How well do first-principles methods describe HgI (I4/mmm)?

Highest zone-center phonon (calculated without LO-TO splitting): lab: 194 cm⁻¹ (Raman and infrared spectroscopy) | calculated: PET-OMAD-S+D3(BJ) (machine-learned potential) 205.2 cm⁻¹; rev-vdW-DF2 172.3 cm⁻¹; r2SCAN+D3(BJ) 185.2 cm⁻¹; optB88-vdW 199 cm⁻¹; HSE06+D3(BJ) 217.3 cm⁻¹; rVV10 192.4 cm⁻¹; PBEsol+D3(BJ)-ATM 204.5 cm⁻¹
Band gap: lab: 2.37 eV (at 300 K, by optical absorption, on a single crystal) | calculated: DD-r2SCANH 2.66 eV; HSE06+D3 2.56 eV; LDA 1.58 eV; evGW0@r2SCAN 2.07 eV; DD-RSH-CAM 2.61 eV; GW (G0W0@r2SCAN) 2.99 eV; r2SCAN+D3(BJ) 1.75 eV; HLE17 1.99 eV; optB88-vdW 1.43 eV; mBJ 2.25 eV; LDA (VWN) 1.55 eV; HSEsol 2.48 eV; r²SCAN 2.03 eV; GW (G0W0@HSE06) 2.05 eV
Density: lab: 7.7 g/cm³ (tetragonal); 7.75 g/cm³ (moschelite, X-ray density from cell); 7.64 g/cm³ | calculated: rVV10 6.665 g/cm³; HSE06+D3 7.296 g/cm³; r2SCAN+D4 7.5 g/cm³